Formula & Space group & System & lab value & Method & Atomic volume [Å3/atom] \\
\hline
TiCu & P3m1, no. 156 & - & TiCu (P4/mmm): volume 14.08 Å³/atom (diffraction) & r²SCAN & 14.7 \\
α-Mg & - & - & volume 23.24 Å³/atom (diffraction) & MEAM (force field) & 23.2 \\
alpha-Ti & P63/mmc & at 5 GPa & Ti (P63/mmc) at ambient pressure: volume 17.66 Å³/atom (diffraction) & GGA-PBEsol & 16.0 \\
aurostibite (AuSb$_2$) & - & - & volume 24.60 Å³/atom (diffraction) & LDA & 24.8 \\